First-principles data

tetragonal Th₃Ni₂PtP₄ (I4̄2d, no. 122) by HSE => calculated energy gap 1.23 eV
tetragonal KInSe₂ (I4̄2d, no. 122) by r²SCANh => calculated energy gap 2.41 eV [experiment: KInSe2 (C2/c): band gap 2.71 eV (film, UV/visible spectroscopy)]
orthorhombic Rb₂SnBr₄ (Cmce, no. 64) by HSE => calculated energy gap 1.73 eV
trigonal CaZn₂P₂ (P3̄m1, no. 164) by HSE => calculated energy gap 1.55 eV
orthorhombic Lu₂MgZrO₆ (Cmc2₁, no. 36) by HSE => calculated energy gap 5.66 eV
Mn7Rh3 (Amm2) by r²SCAN => calculated energy gap 0.00 eV
hexagonal YP₃O₉ (P6̄c2, no. 188) by r²SCAN => calculated energy gap 6.29 eV
HgInF5 (Pmmm) by HSE => calculated energy gap 3.00 eV
Ni2Mn5O12 (P-1) by GGA-PBE => calculated energy gap 0.72 eV
trigonal RbK₂SmV₂O₈ (P3̄m1, no. 164) by r²SCAN+rVV10 (remark: 4f levels left out) => calculated energy gap 3.80 eV
trigonal NaAlO₂ (P3₁21, no. 152) by DD-r²SCANH => calculated energy gap 8.27 eV
rhombohedral CsTaF₆ (R3̄, no. 148) by r²SCAN+rVV10 => calculated energy gap 7.12 eV
tetragonal LiCrS₂ (I4₁/amd, no. 141) by r²SCAN+rVV10 => calculated energy gap 0.83 eV
hexagonal LiCaP (P6₃/mmc, no. 194) by LAK => calculated energy gap 1.85 eV
Ag2AcBS4 (I-42m) by HSE => calculated energy gap 1.55 eV
LaAuO2 (Pbcm) by HSE => calculated energy gap 0.97 eV